Simulation summary

Task: estimate the r²SCAN result for Sr2YNbO6 (P21/c).
Answer: high-frequency dielectric constant 4.23

Measurements on BaO (Fm-3m) find an electronic permittivity of 3.83.
Task: estimate the r²SCAN0 result for rock-salt BaO (Fm-3m).
Answer: high-frequency dielectric constant 3.52

Q: What does PBE give for BiMg2VO6 (Pnma)?
A: The high-frequency dielectric constant is 3.97.

Q: What does LDA give for CuN3 (I41/a)?
A: The high-frequency dielectric constant is 8.85.